Simulation summary

Ga<sub>2</sub>InPSb<sub>2</sub> (space group Imm2), under uniaxial strain of +2.4% in the [100] direction | GGA-PBEsol | calculated band gap: 0.00 eV
AuH<sub>4</sub>Li<sub>3</sub>O<sub>4</sub> (space group Cm) | SevenNet-l3i5 (machine-learned potential) | bulk modulus: 42 GPa
S<sub>3</sub>W (space group P4/nmm) | GGA-PBE | volume: 33.0 Å³ per atom
Al<sub>2</sub>HfO<sub>6</sub>Sr (space group Imm2), (001) in-plane biaxial strain of +1.6% | GGA-PBE | volume: 10.8 Å³ per atom
Cl<sub>2</sub>Cs<sub>2</sub>F<sub>4</sub>Si (space group I4/mmm), +1% biaxial strain in (110), no Poisson relaxation | r²SCAN | hole mass (harmonic mean over directions): 2.416 m_e | energy relative to the unstrained cell: -0.083 meV/atom | mean in-plane stress, positive in tension: 0.287 GPa
AsIn<sub>6</sub>O<sub>8</sub>P (space group P23) | HSE06@PBE | calculated smallest direct gap: 0.616 eV
Co<sub>5</sub>Fe<sub>2</sub>MnPd<sub>4</sub> (space group Pmm2) | GGA-PBEsol | volume: 12.3 Å³ per atom
C<sub>7</sub>GeSi<sub>7</sub>Sn (space group P3m1), under uniaxial strain of +0.5% in the [0001] direction | r²SCAN | density of states within about 0.4 eV of the Fermi level: 0.127 states/eV per atom
AlCo (space group R-3m) | GGA-PBEsol | volume: 12.0 Å³ per atom
Li<sub>16</sub>N<sub>8</sub>Nb<sub>2</sub>O (space group R-3), (0001) in-plane biaxial strain of -1.6% | GGA-PBE | energy relative to the unstrained cell: 2.671 meV/atom | mean in-plane stress, positive in tension: -2.550 GPa
WO3 (space group Cmcm), -1% uniaxial strain along [100] | r²SCAN | volume: 14.0 Å³ per atom [lab value: unstrained WO3 (P21/c): volume = 13.24 Å³/atom (diffraction)]
CdCu<sub>2</sub>GeTe<sub>4</sub> (space group I-4), (110) in-plane biaxial strain of +1.5% | GGA-PBE | lattice constant c: 12.59 Å | density: 5.658 g/cm³ | mean distance to the nearest neighbour: 2.647 Å | shortest distance from Ge to its first shell of neighbours: 2.706 Å | longest distance from Ge to its first shell of neighbours: 2.723 Å | strain normal to the (110) plane: -1.209 % [lab value: unstrained CdCu2GeTe4 (tetragonal, I-42m): density = 6.05 g/cm³]
YScInN3 (space group P3m1) | GGA-PBEsol | formation energy: -1.21 eV per atom
B<sub>2</sub>CuNaTe<sub>4</sub> (space group I422), under 2 GPa | GGA-PBEsol | volume: 20.5 Å³ per atom
HfSSi (space group P4/nmm), (001) in-plane biaxial strain of +2% | GGA-PBEsol | lattice constant a: 3.573 Å | lattice constant c: 7.826 Å | density: 7.933 g/cm³ | mean distance to the nearest neighbour: 2.620 Å | shortest distance from Hf to its first shell of neighbours: 2.666 Å | longest distance from Hf to its first shell of neighbours: 2.776 Å [lab value: unstrained HfSSi (P4/nmm): a = 3.52, c = 8 Å (diffraction)]
TaNbSeSTe2 (space group P3m1), at 8 GPa | rev-vdW-DF2 | density of states within about 0.4 eV of the Fermi level: 0.826 states/eV per atom
CuS (space group P42/mmc), at 20 GPa | r²SCAN (remark: doubtful) | density of states within about 0.2 eV of the Fermi level: 0.344 states/eV per atom
MgO, freestanding sheet | LDA | ionization potential: 5.45 eV
MoS<sub>4</sub>W (space group P-6m2) | PET-OMAD-S+D3(BJ) (machine-learned potential) | volume: 16.4 Å³ per atom
O<sub>5</sub>Ta<sub>2</sub> (space group Cmmm), (010) in-plane biaxial strain of -1.5% | HSE06@PBE | calculated smallest direct gap: 4.731 eV [lab value: unstrained O5Ta2 (Amm2): band gap = 4.0 eV (powder, diffuse reflectance)]
FeInO<sub>3</sub> (space group R32) | GGA-PBEsol | shear modulus (Hill average): 61.51 GPa | Young's modulus (Hill average): 165.7 GPa | largest spin moment on one atom: 3.527 μB
Sr2NiMoO6 (space group I4/m), +3% uniaxial strain along [100] | GGA-PBEsol | net magnetic moment: 0.20 μB per atom
C<sub>3</sub>Si<sub>3</sub>Sn<sub>2</sub> (space group Cm), under uniaxial strain of +0.75% in the [001] direction | GGA-PBEsol | volume: 15.2 Å³ per atom
F<sub>2</sub>Ge (space group Pnma) | HSE06@PBE | calculated smallest direct gap: 5.369 eV
Al<sub>2</sub>CuNi (space group P4mm), at the lattice parameters of PtCuAl<sub>2</sub> | r²SCAN | mean distance to the nearest neighbour: 2.550 Å | mean distance from the Ni site to its 12 nearest neighbours: 2.627 Å
tetragonal ClLaO | PW91 | volume: 19.9 Å³ per atom [lab value: volume = 19.46 Å³/atom (diffraction)]
NbO<sub>2</sub>, freestanding sheet, ε<sub>xx</sub> = +1.6%, other strain components zero, x ∥ shortest lattice vector | GGA-PBE (remark: doubtful: the cells may differ in a second way, such as a distortion that only some of them made, so their differences needn't come from the stated change) | work function: 7.02 eV
Ca2TiSnO6 (space group P4/mmm) | SevenNet-0 (machine-learned potential) | lowest optical phonon at the zone centre (negative if imaginary): -172.4 cm⁻¹
Cu<sub>2</sub>NiPbS<sub>4</sub> (space group I-4), under uniaxial strain of -1.6% in the [001] direction | revTPSS | density of states within about 0.2 eV of the Fermi level: 0.613 states/eV per atom
Cu<sub>2</sub>NiSn (space group Pmmn) | PET-OMat-S (machine-learned potential) | bulk modulus: 126 GPa
WTaS4 (space group P-6m2) | GGA-PBE (remark: doubtful: it includes the strain energy of another functional's geometry) | formation energy: -0.92 eV per atom
AlInN<sub>4</sub>Sc<sub>2</sub> (space group P2/m) | GGA-PBE | static dielectric constant: 63.1